First-principles data

cubic Rb₂AgSbCl₆; HSE06@PBE; theoretical energy gap 2.1 eV
matlockite PbFCl, -2.25% biaxial (001) strain at constant perpendicular cell length; HSE06 hybrid DFT; theoretical energy gap 4.5 eV; vs experiment: unstrained PbFCl (P4/nmm): band gap = 5.2 eV (single crystal, reflection spectroscopy)
double perovskite Sr₂AlSbO₆; GW (G₀W₀@PBE); theoretical energy gap 3.8 eV
HfTi₃O₈ (hafnium titanium oxide) (P2, No. 3), +2% [001] uniaxial strain; revPBE; theoretical energy gap 2.7 eV